Simulation summary

At the DFT-r2SCAN level, Sm<sub>3</sub>Cu<sub>6</sub>Sn<sub>5</sub> (Immm, #71) shows a density of 8.57 g/cc, a signed distance to the hull of all other phases (positive above) of 16 meV per atom and a Fermi-level density of states of 0.27 per eV per atom.
At the DFT-HSE06 level, Ba<sub>24</sub>TaW<sub>6</sub>ReO<sub>48</sub> (Fm-3m, #225) (spin-paired calculation) shows a cell volume per atom of 17.3 Å3/atom.
At the DFT-r2SCAN level, a neutral Cd vacancy in Cu2CdGeSeS3 (Cm) shows a change in net magnetic moment per vacancy of 0.00 Bohr magnetons.
At the DFT-r2SCAN level, ZrSb (Fm-3m, #225) shows a calculated VBM–CBM gap of 0.00 eV.
At the r2SCANh level, Sn<sub>7</sub>GeO<sub>8</sub>(SO<sub>4</sub>)<sub>8</sub> (P-1, #2) shows a calculated band-gap energy (incl. SOC) of 4.82 eV, a density of 4.17 g/cc and a signed distance to the hull of all other phases (positive above) of 30 meV per atom.
According to DFT-r2SCAN, dimanganese arsenide (Mn<sub>2</sub>As) (P4/nmm, #129) has a bulk elastic modulus of 75 GPa.
At the DFT-r2SCAN level, the (001) surface of CsCuS4 (P212121) shows a surface energy per unit area of 0.15 J m⁻².
At the DFT-r2SCAN level, neutral V<sub>Se</sub> in K<sub>2</sub>TeSe<sub>3</sub> (P2<sub>1</sub>/c, #14) shows a change in net magnetic moment per vacancy of 0.00 Bohr magnetons.
According to DFT-HSE06, Cs<sub>4</sub>MgBr<sub>6</sub> (R-3c, #167) has a calculated direct band gap of 5.21 eV.
According to DFT-r2SCAN, Ba<sub>2</sub>Nd<sub>2</sub>Cu<sub>2</sub>Ti<sub>2</sub>O<sub>11</sub> (P4/mmm, #123) (remark: 4f moments left out) has a total magnetic moment per atom of 0.00 μB/atom.
According to DFT-r2SCAN, the (10-11) surface of Hf2AlN MAX phase (P63/mmc) has a surface energy per unit area of 1.86 J m⁻².
According to G0W0 with spin-orbit coupling, MgZn<sub>2</sub>O<sub>3</sub> (Cmc2<sub>1</sub>, #36) has a calculated VBM–CBM gap of 4.12 eV. In experiments on MgZn2O3 (alloy, P63mc), the band gap is 3.99 eV (film, optical transmission).
According to DFT-r2SCAN, periclase (magnesia) has a calculated direct band gap of 5.73 eV. Experiment gives it a band gap of 7.8 eV (direct).
According to DFT-HSE06, calcium metavanadate (CaV<sub>2</sub>O<sub>6</sub>) (C2/m, #12) has a calculated VBM–CBM gap of 4.59 eV.
At the r2SCAN+rVV10 level, P (C2/m) shows a total magnetic moment per atom of 0.00 μB/atom.
According to DFT-HSE06, CuCdGaS<sub>3</sub> (Cm, #8) has a formation energy per atom of -0.72 eV per atom.
According to DFT-HSE06, Ag<sub>2</sub>SnTe<sub>2</sub>S (Cmc2<sub>1</sub>, #36) has a calculated VBM–CBM gap of 0.59 eV.
At the DFT-r2SCAN level, the (103) facet of LaIr<sub>5</sub>Si<sub>2</sub> (Immm, #71) shows a surface energy per unit area of 1.80 J m⁻².
According to DFT-PBEsol, La<sub>4</sub>Si<sub>3</sub> (I-43d, #220) has a density of 5.54 g/cc, a signed distance to the hull of all other phases (positive above) of 50 meV per atom and a Fermi-level density of states of 0.11 per eV per atom.
At the DFT-r2SCAN level, the (112) facet of Pd<sub>5</sub>InAs (P4/mmm, #123) shows a r2SCAN-calculated energy of nondissociative adsorption of H<sub>2</sub>S of -0.85 eV.
At the DFT-r2SCAN level, LaMoBO6 (P21/c) shows a surface V_O formation energy of 4.24 eV.
According to DFT-HSE06, spinel AgInCr<sub>4</sub>S<sub>8</sub> has a calculated VBM–CBM gap of 1.29 eV.
At the r2SCAN (on a learned potential's structures, which DFT didn't relax again where its forces were small, with any size correction from that potential's own relaxations) level, Hf<sub>3</sub>ZrO<sub>8</sub> (I-42m, #121) (remark: here with no correction for the supercell's size) shows an E<sub>m</sub> (H_i, 3D) of 0.441 eV.
At the DFT-r2SCAN level, Co<sub>2</sub>Ni<sub>6</sub>Cu<sub>3</sub> (R-3m, #166) shows an average vacancy-set energy of 1.48 eV.